Calculated properties

Sc2Si2N4Se (space group R-3)
functional: r²SCAN+rVV10
energy of formation: -1.60 eV per atom

Al4Ge3SiSe4 (space group Pm)
functional: r²SCAN+rVV10
computed band gap: 0.95 eV

ZnGe4(NH3)2S9 (space group I212121)
functional: hybrid DFT (HSE06)
energy of formation: -0.45 eV per atom

Be4BN (space group I41/amd)
functional: DFT (r2SCAN)
computed least direct gap: 1.22 eV

boron phosphide (space group P63mc)
functional: DFT (r2SCAN)
energy of formation: -0.48 eV per atom
expt.: BP (cubic, F-43m): formation enthalpy -115.5 kJ/mol (298 K)

LiMg8Mn2ScV3O15 (space group Cm)
functional: r²SCAN+U
net moment: 0.00 μB per atom

double perovskite Ca2CrOsO6
functional: DFT (r2SCAN)
net moment: 0.00 μB per atom

NaIrSi (space group P4/nmm)
functional: r²SCAN+rVV10
net moment: 0.00 μB per atom

boron oxide (space group Fdd2)
functional: DFT (r2SCAN)
volume: 14.7 Å³ per atom
expt.: B2O3 (P3121): volume 9.05 Å³/atom (diffraction)

Au2Sn2O3 (space group P1)
functional: r²SCAN+rVV10
net moment: 0.00 μB per atom

CrNb6O4 (space group I4mm)
functional: DFT (r2SCAN)
shear modulus: 109 GPa
Young's modulus: 277 GPa

Y3Ni2Al3O12 (space group R-3)
functional: DFT (r2SCAN)
density: 4.95 g/cm³
energy above competing phases: 58 meV/atom
cohesive energy: 6.28 eV/atom

MnCoBe4 (space group P63mc)
functional: DFT (r2SCAN)
largest atomic moment: 3.13 μB
magnetisation: 0.90 T
size of the spin polarisation at Fermi level: 33 %
lead of parallel spins over the best other order: 58.4 meV per magnetic atom

Ba2GaO3 (space group P-31m)
functional: DFT (r2SCAN)
density: 5.87 g/cm³
energy above competing phases: 150 meV/atom
cohesive energy: 4.97 eV/atom

Mn2SBr2 (space group P-3m1)
functional: r²SCAN+rVV10
largest atomic moment: 4.39 μB
magnetisation: 0.00 T
lead of parallel spins over the best other order: -56.4 meV per magnetic atom

Mn2SiTe4 (space group I-4)
functional: r²SCAN+rVV10
net moment: 0.00 μB per atom

BaMoS3 (space group C2/m)
functional: DFT (r2SCAN)
net moment: 0.00 μB per atom

KNaAg2Te2 (space group C2/m)
functional: r²SCAN+rVV10
volume: 29.3 Å³ per atom

Cr4Pd (space group I4/m)
functional: r²SCAN+rVV10
net moment: 0.00 μB per atom

Pt3CTe (space group I4/mmm)
functional: r²SCAN+rVV10
energy of formation: 0.41 eV per atom

TaB6 (space group P-3m1)
functional: DFT (r2SCAN)
energy of formation: -0.25 eV per atom

MnFe6In3GaGeO18 (space group Pnn2)
functional: r²SCAN+U
bulk modulus: 187 GPa

BiFeInTe4 (space group P21/c)
functional: r²SCAN+rVV10
density: 6.12 g/cm³
energy above competing phases: 89 meV/atom
cohesive energy: 3.06 eV/atom

Mg2Nb3W5 (space group R-3m)
functional: DFT (r2SCAN)
density: 12.21 g/cm³
energy above competing phases: 362 meV/atom
cohesive energy: 5.94 eV/atom
states at Fermi level: 0.74 per eV per atom